DFT results

Compound & Symmetry & Theory & Remark & Formation energy [eV/atom] & experimental value \\
\hline
ScLaGe & I4/mmm & DFT-PBEsol & - & -0.74 & - \\
Ga₄Mn & Im-3m & DFT (r2SCAN) & doubtful: it includes the strain energy of another functional's geometry & -0.15 & - \\
pyrite-type PdS₂ & Pa-3 & PET-MAD-S 1.6 (machine-learned potential) & doubtful: it includes the strain energy of another functional's geometry & -0.29 & PdS2 (Pbca): formation enthalpy = -78.21 kJ/mol (298 K, experimental value quoted from the compilation of Kubaschewski et al.) \\
Al₃NAs₂ & I-4m2 & SevenNet-l3i5 (machine-learned potential) & doubtful: it relaxed to a cell whose proportions differ from the given one's by over 8% & -0.52 & - \\
S3Cl2 & P21/c & SevenNet-l3i5+D3(BJ) (machine-learned potential) & - & -0.21 & - \\
Hf₂CN & R-3m & DFT (LDA) & doubtful: it includes the strain energy of another functional's geometry & -1.65 & - \\
VGaCs₄P₄ & I222 & DFT (LDA) & - & -0.51 & - \\
WHfCSi & R3m & r2SCAN+rVV10 & doubtful: it includes the strain energy of another functional's geometry & -0.33 & - \\